Ti4InPbN2 (P-6m2), -1.2% biaxial strain in the (0001) plane
functional: r2SCAN
DOS within ~0.2 eV of EF: 0.695 states/eV per atom
elastic strain energy: 4.198 meV atom⁻¹
mean in-plane stress (negative in compression): -2.961 GPa

C6H8As2O4S (No. 11)
functional: LDA
remark: doubtful
conduction-band effective mass: 4.15 m_e

C2H5NO2 (No. 1), at 4 GPa
functional: optPBE-vdW
volume per atom: 7.0 Å³ per atom
experiment: C2H5NO2 (P1) at ambient pressure: volume 7.79 Å³/atom (290 K, diffraction)

In1 O1 Sm3 (No. 221)
functional: BEEF-vdW
volume per atom: 25.9 Å³ per atom

Ag2 Cu2 O3 (No. 141), at 9 GPa
functional: HSE06
remark: doubtful
magnetic moment: 0.28 μB/atom

double perovskite NaLa2TaO6
functional: PBEsol
remark: doubtful
harmonic mean of the directional hole effective masses: 2.948 m_e

Au1 F6 Ga1 K2 (No. 12)
functional: PBEsol
remark: doubtful
conduction-band effective mass: 0.93 m_e

B2 PuTe
functional: BLYP
DOS within ~0.2 eV of EF: 1.693 states/eV per atom
Fermi velocity averaged over the Fermi surface: 1.210 10⁵ m/s
DOS spin polarization near EF: 94.39 %
GH: 20.69 GPa
Hill Young's modulus EH: 53.76 GPa
single-crystal elastic constant C11: 83.95 GPa

In3 O6 Sn2 Ti1 (No. 15)
functional: HSE06
remark: doubtful: it includes the strain energy of another functional's geometry
formation enthalpy: -1.37 eV per atom

Sc4Si3GeO14 (R-3m)
functional: MS-B86bl
median optical transition energy: 9.400 eV

Cu4 Zn3 (No. 71)
functional: r²SCAN+rVV10
volume per atom: 12.1 Å³ per atom

CsZnF3 (Pm-3m)
functional: MACE-MPA-0 (machine-learned potential)
K0: 60 GPa

BaMn2Al2 (I4/mmm)
functional: r2SCAN
formation enthalpy: -0.02 eV per atom

Ba1 In2 Ir1 (No. 63), -0.5% biaxial strain in the (001) plane
functional: r2SCAN
lattice parameter a: 4.466 angstrom
b lattice parameter: 11.58 angstrom
lattice parameter c: 8.099 angstrom
ρ: 8.867 g/cm3
average nearest-neighbour interatomic distance: 2.881 angstrom
minimum distance from In to its nearest neighbors: 2.798 angstrom
experiment: Ba1 In2 Ir1 (Cmcm): a = 4.433, b = 11.513, c = 8.06 Å (diffraction, on the paper's own axes)

Ba1 C1 F2 Mn1 O3 (No. 176), spins ferromagnetic
functional: PBE0-1/3
theoretical band gap: 7.36 eV

Ge1 Hf1 O8 Ti2 (No. 65)
functional: MACE-MPA-0 (machine-learned potential)
K0: 198 GPa